DFT-r2SCAN gives La2Si3O9 (P63/m) a volume of 14.4 Å³ per atom.
DFT-r2SCAN predicts that orthorhombic Pd4Sn (Cmmm, No. 65) has a surface energy of the lowest termination of the easiest face of 0.96 J/m² and a work function of the lowest termination of the easiest face of 4.73 eV.
DFT-r2SCAN gives tetragonal NiIr3Si2 (P-4m2, No. 115) a volume of 14.2 Å³ per atom.
DFT-r2SCAN gives hexagonal ZrFe3Ge2 (P6/mmm, No. 191) a volume of 14.6 Å³ per atom.
DFT-r2SCAN predicts that Rh5InGa4 (P4/mmm) has a theoretical band gap of 0.00 eV.
DFT-r2SCAN gives hexagonal LaNi2Ga3 (11-21) (P6/mmm, No. 191) (without spin polarization) a surface energy of 1.30 J/m².
DFT-r2SCAN gives rhombohedral Ba6Ni5O15 (R32, No. 155) a formation energy of -2.02 eV per atom.
DFT-r2SCAN gives hexagonal Rb3As (P63/mmc, No. 194) a bulk modulus of 12 GPa.
B3LYP predicts that tetragonal LuAg16Al8B7S32 (I-4, No. 82) has a theoretical band gap of 3.17 eV.
r2SCAN+rVV10 predicts that BaPo (Fm-3m) has a volume of 45.6 Å³ per atom.
RPBE gives the (001) surface of La3V2N6 (I4/mmm) an adsorption energy of whole H2O in RPBE of -0.44 eV.
DFT-r2SCAN predicts that orthorhombic Sc3PbS (Cmcm, No. 63) has a bulk modulus of 81 GPa.
HSEsol gives triclinic Ca2V2O7 (P-1, No. 2) a theoretical least direct gap of 4.74 eV, a density of 3.46 g/cm³ and an energy above competing phases of -40 meV/atom. Measurements on Ca2V2O7 (P-1) find a band gap of 2.67 eV (powder, UV-visible absorption edge).
DFT-HSE06 predicts that tetragonal LiCuIn2Te4 (I-4, No. 82) has a volume of 31.7 Å³ per atom.
DFT-r2SCAN gives Gd3Cu2ZnSb4 (I-42d) a density of 8.41 g/cm³, an energy above competing phases of 107 meV/atom, a cohesive energy of 3.89 eV/atom and a states at Fermi level of 0.34 per eV per atom.
DFT-r2SCAN gives cubic Ca3Ni6Ge2 (Im-3m, No. 229) a volume of 15.8 Å³ per atom.